DFT results

At the r²SCAN, for the best-conducting or the mean polarisation level, SrY₃Bi₄ (Pm3̄m) shows a lowest plasmon energy for the most conductive or the average polarisation of 12.43 eV.
At the Boltzmann equation in PET-MAD, on a structure that the potential relaxed and DFT didn't level, LaNbO₄ (C2/c) (temperature: 300) shows a relative coherence contribution to the lattice thermal conductivity at 300 K (BTE, machine-learned potential) of 13 %, a MLIP-BTE ratio of four-phonon to total scattering for heat-conducting modes at T = 300 K of 14 % and a phonon MFP at 50% of cumulative κ_L at 300 K from the Boltzmann transport equation with an MLIP of 7.5 nm.
At the PBEsol, harmonic level, Ba₂PbTeO₆ (R3̄) (element: Te) shows a softest optical mode frequency at q = 0 in GGA-PBEsol (negative if unstable) of 45 cm⁻¹, a PBEsol maximum zone-center phonon frequency without the nonanalytic term of 635 cm⁻¹, a lowest cell-doubling zone-boundary phonon frequency from PBEsol (imaginary frequencies given as negative) of 14 cm⁻¹, a largest imaginary phonon frequency from PBEsol (shown as negative, 0 if none) of 0 cm⁻¹, a maximum phonon frequency (PBEsol) of 645 cm⁻¹ and an average phonon frequency (PBEsol) of 258 cm⁻¹.
At the r²SCAN with independent particles and HSE06's gap, at long wavelengths level, K₂Ti₂O₅ (C2/m) shows a long-wavelength birefringence in the independent-particle approximation of 0.132 and a static refractive index in the independent-particle approximation of 1.83.
At the r²SCAN+rVV10 level, NaAsS₂ (Pm) shows a theoretical electronic band gap of 0.61 eV. In the lab, NaAsS2 (P21/c) shows a band gap of 2.23 eV.
At the r²SCAN+U level, Li₂NiCrO₄ (Cmmm) shows a magnetic moment of 0.00 μB per atom.
At the HSE06 level, Ba2CeTiO6 (C2/m) shows a theoretical direct gap E_g^dir of 4.07 eV.
According to anisotropic Eliashberg theory in PBEsol, PdPtSi (I4̄m2) has a T_c obtained by solving the anisotropic Eliashberg equations of 0.0 K.
According to r2SCAN, PbGa₂O₄ (Ama2) (temperature: 200) has a κ_L along the highest-κ direction at 200 K (r2SCAN, BTE) of 1.73 W/mK, a lattice thermal conductivity along the least conductive direction at 200 K (BTE, r2SCAN) of 1.39 W/mK, a r2SCAN Boltzmann-transport lattice thermal conductivity anisotropy (highest/lowest direction) at 200 K of 1.25, a r2SCAN-BTE orientationally averaged lattice thermal conductivity at 200 K in the isotopically pure limit of 1.56 W/mK, a mean fractional phonon linewidth at T = 200 K from r²SCAN Boltzmann transport calculations of 3.2 % and an off-diagonal share of the lattice thermal conductivity at 200 K from r2SCAN Boltzmann transport of 15 %.
At the DD-r²SCANH with spin-orbit coupling level, LiAs₂PO₇ (P2₁) shows a theoretical electronic band gap of 7.33 eV.
According to a calculation of effective masses (r²SCAN on HSE06's structure, without spin-orbit coupling), BiSnSbO₆ (P312) has an avg. m_h* of 0.67 m0, an electron DOS mass of 0.46 m0, a lightest principal electron mass of 0.39 m0, a maximum directional electron effective mass of 0.70 m0, a CB to CB+1 separation ΔE at the CBM k-point of 2.05 eV and a density of states effective mass of holes m_dh of 1.04 m0.
According to r2SCAN, Ca2CeSi5 (Amm2) has an atomic volume of 22.1 Å³/atom.
At the optB86b-vdW level, Cd₅Te₄I₂ (Cm) shows a ΔE_f of -0.39 eV atom⁻¹.
At the r²SCAN+rVV10 level, CsRbPt (P63/mmc) shows a density of 6.71 g/cc, an energy relative to competing phases of 82 meV per atom and an atomisation energy per atom of 2.61 eV atom⁻¹.
According to r2SCAN, double perovskite Ba2ScTaO6 (Fm-3m) (remark: without LO-TO splitting) has a highest phonon wavenumber at q = 0 (without LO–TO splitting) of 812 cm⁻¹.
At the HSE06 level, K₂PdH₄F₈ (P1̄) shows a theoretical electronic band gap of 4.15 eV.
According to HSE06, SrB₂C₂ (I4/mcm) has a theoretical electronic band gap of 0.86 eV.
At the r2SCAN level, YZnPO (R3̄m) shows an electron DOS mass of 2.862 m0, a lightest principal electron mass of 0.744 m0, a maximum directional electron effective mass of 1.301 m0, a CB to CB+1 separation ΔE at the CBM k-point of 1.04 eV, a density of states effective mass of holes m_dh of 1.357 m0 and a m_h* along the lightest direction of 0.342 m0.
At the r²SCAN+rVV10 level, Hg₂As₃Br (C2/c) (remark: without LO-TO splitting) shows a highest phonon wavenumber at q = 0 (without LO–TO splitting) of 263 cm⁻¹.
According to r2SCAN, SrPbS₂ (P4/mmm) has a magnetic moment of 0.00 μB per atom.
According to r²SCAN with spin-orbit coupling, TlBiSiTe₄ (I222) has a VBM spin splitting (r2SCAN) of 44 meV, a spin splitting at the bottom of the conduction band with the r2SCAN meta-GGA of 283 meV and a valley splitting at the valence band maximum (r2SCAN) of 0.000 meV.
According to r2SCAN, Rb₄Ta₃SbO₁₂ (C2) has a magnetic moment of 0.00 μB per atom.
According to HSE06, LiBaBS₃ (P2₁/c) has a theoretical electronic band gap of 3.04 eV.
At the r2SCAN level, VTcO₆ (P1) shows a ΔE_f of -1.79 eV atom⁻¹.
According to G0W0@r²SCAN, N-phase NaNbO₃ has a lowest direct QP gap from one-shot GW starting from r2SCAN of 4.60 eV and an energy of the minimum direct gap above E_g in r²SCAN-based G₀W₀ of 0.00 eV. Experiment gives NaNbO3 (Pbcm) a smallest direct gap of 4.45 eV (295 K, spectroscopic ellipsometry).
At the r2SCAN level, TlSbSe₂ (C2/c) shows a magnetic moment of 0.00 μB per atom.
At the r2SCAN level, Ca₃In₂Si₃O₁₂ (Ia3̄d) shows a theoretical electronic band gap of 4.57 eV.
At the r²SCAN, of the electrons alone, at long wavelengths level, SrTiO3 (R3m) shows a RI of 2.344 and an optical birefringence of 0.024. As measured, SrTiO3 (cubic, Pm-3m) has a refractive index of 2.409 (at 589 nm, synthetic). As measured, SrTiO3 (phase not stated) has a size of the birefringence of 0.001 (single crystal, 99% 18O-substituted, ferroelectric, approximate low-temperature maximum, zero field, rotating analyzer).
At the an optimally tuned hybrid with spin-orbit coupling level, AsOBr (C2) shows a theoretical electronic band gap of 4.86 eV.
At the r2SCAN level, Mn₂BiSb (Pmmn) shows a highest magnetic moment on any atom of 4.00 Bohr magnetons, a saturation magnetisation μ_0M_s of 0.98 T, a modulus of the electron spin polarization P(E_F) of 7 % and a FM stabilisation energy against the most favourable competing order of 74 meV per magnetic atom.
At the a learned potential, harmonic, on a structure that the potential relaxed and DFT didn't level, Rb₃ZrF₇ (P4/mbm) (element: Rb) shows a frequency of the softest zone-centre optic mode with a machine-learning interatomic potential (negative when imaginary) of -44 cm⁻¹, a highest zone-centre mode wavenumber from an ML force field neglecting LO/TO splitting of 608 cm⁻¹, a minimum phonon frequency over cell-doubling q-points with a machine-learned interatomic potential (negative values denote imaginary frequencies) of -51 cm⁻¹, a MLIP minimum phonon frequency ω_min (negative if imaginary, otherwise 0) of -51 cm⁻¹ and an upper limit of the phonon spectrum predicted by an ML potential of 609 cm⁻¹.
At the HSE06 level, Cs₂Te₅ (Cmcm) shows a theoretical direct gap E_g^dir of 0.91 eV.